First-principles data

trigonal Al2YbSi2 (11-20) surface (P-3m1), thickness t = 4.1 Å by HISS+SOC (remark: doubtful: this k-mesh is coarse for a metal) → EA 3.72 eV
rhombohedral ZnCd4STe4 (R3m), P_Te (site 1 of 4), 1 of 16 replaced by DFT (r2SCAN) (remark: doubtful: the moment doesn't fit the electron count, so bands are partly filled on this k-mesh) → total magnetic moment per cell 0.555 Bohr magnetons, maximum spin magnetic moment on a single atom 0.081 Bohr magnetons
cubic NiGaV6 (Pm-3) by DFT (PBEsol) → mean atomic volume 12.7 Å3/atom
MgHN (Ama2) by DFT (r2SCAN) → mean atomic volume 9.6 Å3/atom; vs measured: MgHN (P6/m): volume 11.87 Å³/atom (300 K, diffraction)